Sr2NiRhO5 (Cc, No. 9) by r2SCAN+U => volume 12.9 Å^3/atom
Cr(NH3)4ICl2 (C2/m, No. 12) by r2SCAN+U+rVV10 => volume 11.6 Å^3/atom
BaPdIn (Pbcm, No. 57) by r²SCAN => volume 27.9 Å^3/atom
Rb3FeCl5 (I422, No. 97) by r2SCAN+U+rVV10 => volume 29.6 Å^3/atom
CuCd2InSe4 (Cm, No. 8) by r2SCAN+rVV10 => volume 26.2 Å^3/atom
Mo2O4(P2O7) (Pnma, No. 62) by r²SCAN => volume 14.2 Å^3/atom [lab value: volume = 13.79 Å³/atom (diffraction)]
HfBr3 (P63/mcm, No. 193) by r2SCAN+rVV10 => volume 29.9 Å^3/atom
ScCrBr6 (P-31c) by r2SCAN+U+rVV10 => volume 28.5 Å^3/atom
Sr5IrSnN2 (P4/mmm, No. 123) by r2SCAN+rVV10 => volume 27.6 Å^3/atom
Ni3Cu3Al2 (Pmmm, No. 47) by r²SCAN => volume 11.4 Å^3/atom
CsTlCo2Br6 (C2/c, No. 15) by r2SCAN+U+rVV10 => volume 33.6 Å^3/atom
TaRhIrPd (Pmmm, No. 47) by r²SCAN => volume 14.8 Å^3/atom